Computed values

Compound & Symmetry & Case & Theory & Remark & Result & experimental value \\
\hline
trigonal Ti$_6$In$_2$N & No. 164 & neutral point defect $\mathrm{O_{i}}$, 27 atoms per supercell & SOGGA & - & electronic DOS in a window of about ±0.4 eV centered on the Fermi energy 1.066 states/eV per atom & - \\
orthorhombic Sc$_2$Ni$_2$Si & No. 71 & (100) face, 5.8 Å thick film & r2SCAN+rVV10 & - & E$_{vac}$ − E$_F$ 4.05 eV & - \\
MgSc4Ag2Zn & R-3m & In substituting for Mg, 1 in 4 & DFT-r2SCAN & - & substitution energy -1.12 eV & - \\
monoclinic CsK$_2$HSe$_2$O$_8$ & No. 8 & - & DFT-r2SCAN & doubtful: the cells may differ in a second way, such as a distortion that only some of them made, so their differences needn't come from the stated change & calculated electronic band gap 4.42 eV & - \\
trigonal V$_7$SiAl$_4$C$_4$ & No. 164 & pair in the middle configuration & DFT-PBEsol & - & electronic DOS in a window of about ±0.4 eV centered on the Fermi energy 0.579 states/eV per atom; pair binding energy (negative = bound) 0.541 eV & - \\
tetragonal Fe$_3$Co$_4$ & No. 139 & - & DFT-PBEsol & - & a 2.792 Å; lattice constant c 19.58 Å; crystal density 8.774 g/cm3; mean distance to the closest neighbouring atom 2.400 Å; separation of the closest pair of atoms 2.386 Å & - \\
Ti$_3$TaMn$_2$ & - & (101) thin film, thickness: approx. 11 Å, indexing: ordered cell & DFT-PBEsol & - & electronic DOS in a window of about ±0.2 eV centered on the Fermi energy 1.012 states/eV per atom; spin polarization near the Fermi level -6.95 %; maximum local spin moment 2.946 μ_B & - \\
tetragonal MgY$_5$Sc$_4$ & No. 123 & (110) face, 7.3 Å thick film & DFT-r2SCAN & doubtful: it includes the strain energy of another functional's geometry & specific surface energy 1.10 J/m2 & - \\
As & Imma & - & r2SCAN+D3(BJ) & - & cell volume per atom 21.2 A^3/atom & As (R-3m): volume = 21.53 Å³/atom (diffraction) \\
monoclinic InAl$_5$P$_4$As$_2$ & No. 6 & neutral point defect $\mathrm{V_{P}}$ (site 3 of 4), 24-atom supercell, referenced to the pure elements & PET-MAD-S 1.6 (machine-learned potential) & - & formation energy E$_f$ 2.98 eV & - \\
orthorhombic Cd$_3$Zn$_2$SeTe$_4$ & No. 44 & - & DFT-HSE06 & - & ΔE$_f$ -0.63 eV/atom & - \\
cubic Y$_4$Bi$_3$ & No. 220 & - & DFT-HSE06 & - & electronic DOS in a window of about ±0.4 eV centered on the Fermi energy 0.860 states/eV per atom & - \\
LaMn3Ge2 & P63/mmc & - & DFT-r2SCAN & doubtful & elastic stiffness coefficient c$_{44}$ 29.64 GPa; polycrystalline Poisson's ratio ν (Hill average) 0.311; speed of sound (longitudinal, polycrystalline) 3.978 km s⁻¹; transverse sound velocity v$_t$ of the polycrystalline aggregate 2.083 km s⁻¹; elastic Debye temperature θ$_D$ 259.8 K & - \\
RuCo2Ni & P4/mmm & - & DFT-r2SCAN & - & ΔE$_f$ 0.09 eV/atom & - \\
tetragonal In$_4$PAs$_2$Sb & No. 121 & - & SevenNet-l3i5 (machine-learned potential) & - & Voigt–Reuss–Hill shear modulus 21.39 GPa; Hill Young's modulus E$_H$ 55.43 GPa; elastic stiffness coefficient c$_{11}$ 67.18 GPa; elastic stiffness coefficient c$_{12}$ 34.41 GPa; elastic stiffness coefficient c$_{13}$ 34.40 GPa; elastic stiffness coefficient c$_{33}$ 66.78 GPa & - \\
tetragonal La$_8$PtPd$_5$ & No. 82 & neutral point defect $\mathrm{V_{Pd}}$ (site 1 of 2), 28 atoms per supercell & DFT-r2SCAN & - & average outward displacement of the defect's nearest neighbors -0.013 Å; maximum host-atom displacement Δr$_{max}$ 0.125 Å & - \\
hexagonal PtAu & No. 194 & (10$\bar{1}$0) face, 14.5 Å thick film & MVS & - & E$_{vac}$ − E$_F$ 5.20 eV & - \\
Ba3Fe3Si2TaO14 & P321 & neutral Ta-on-Fe antisite, 46-atom cell, from the pure elements & DFT-PBEsol & not the ground state & formation energy E$_f$ -4.84 eV & - \\
triclinic ScCu$_2$Zn$_{10}$ & No. 2 & neutral point defect $\mathrm{V_{Cu}}$, 26 atoms per supercell & DFT-HSE06 & - & electronic DOS in a window of about ±0.4 eV centered on the Fermi energy 0.314 states/eV per atom & - \\
SnGePb3Si3 & Cm & - & PET-OMAD-S (machine-learned potential) & - & elastic Debye temperature θ$_D$ 186.9 K & - \\
rhombohedral MgVF$_6$ & No. 148 & point defect $\mathrm{O_{F}}$, substitution level 1/24 & DFT-PBEsol & doubtful: the cells may differ in a second way, such as a distortion that only some of them made, so their differences needn't come from the stated change & electronic DOS in a window of about ±0.4 eV centered on the Fermi energy 0.446 states/eV per atom & - \\
orthorhombic NaCoF$_3$ & No. 62 & (100) face, 8.4 Å thick film & HSEsol & not the ground state & calculated electronic band gap 4.54 eV & - \\
cubic PdSe$_2$ & No. 205 & point defect $\mathrm{Mg_{Pd}}$, substitution level 1/8 & DFT (LDA) & doubtful: it includes the strain energy of another functional's geometry & substitution energy -1.28 eV & - \\
Co3Si & Fm-3m & Ge substituting for Si, 1 in 8 & DFT-PBEsol & - & electronic DOS in a window of about ±0.4 eV centered on the Fermi energy 1.277 states/eV per atom; spin polarization near the Fermi level -65.19 %; cell spin magnetic moment 29.5 μ_B; maximum local spin moment 1.442 μ_B & - \\